Simulation summary

Crystal  Symmetry  Method  Remark  Result  experiment
K3CdPu2O9  Cm  r²SCAN+U  -  theoretical least direct gap 1.17 eV; theoretical band gap with spin-orbit coupling 0.77 eV  -
BiCrBr6  C2  r²SCAN+U+rVV10  -  nearest neighbours (Cr–Br) 2.52 Å; nearest neighbours (Bi–Br) 2.85 Å  -
CaTiPt2Al  I-4m2  r²SCAN  -  unscreened plasma energy of free electrons 3.33 eV; least unscreened plasma energy over polarisations 2.71 eV; lowest plasmon 13.29 eV; sunlight absorbed by an opaque piece 47 %; daylight through a 10 nm film 26 %; width of hyperbolic range 0.00 eV  -
SrCeNi2Ge4  Amm2  r²SCAN  -  mean Bader basin volume (Sr) 17.7 Å³; mean Bader basin volume (Ce) 21.0 Å³; mean Bader basin volume (Ni) 14.9 Å³; mean Bader basin volume (Ge) 21.2 Å³  -
FePd4Cu  Cmmm  r²SCAN  metallic, and in good metals electrons carry most of the heat  bulk over shear modulus 2.91; longitudinal sound speed 4.92 km/s; transverse sound speed 2.39 km/s; mean sound speed 2.68 km/s; Debye temperature 332 K; minimum lattice thermal conductivity 0.93 W/(m K)  -
EuAuSb  P63/mmc  r²SCAN+rVV10  -  net magnetic moment 2.33 μB per atom  saturation moment per atom 2.28 μB (single crystal, in a saturating field, along c, Isothermal magnetization at 2 K)
Sc2ZnGa8  P4/mmm  r²SCAN  -  reflectance (450 nm) 70 %; reflectance (550 nm) 70 %; reflectance (633 nm) 70 %; reflectance (650 nm) 70 %  -
C12H16N3O2  C2/c  r²SCAN+rVV10 shifted to the HSE06 gap  -  refractive index at long wavelengths 1.76; electronic permittivity 3.09; refractive index at 589 nm 1.82; birefringence at long wavelengths 0.391; birefringence at 589 nm 0.504; Abbe number 11  -